According to PBEsol, InAg₃ [Fm-3m] has a volume of 17.8 A^3/atom. In experiments on InAg3 (Pm-3m), the volume is 17.79 Å³/atom (diffraction).
At the PBE+D3(BJ) level, ordered Ge₀.₂Si₀.₈C [I-4m2] (remark: doubtful: it includes the strain energy of another functional's geometry) shows an E_f of -0.21 eV/atom.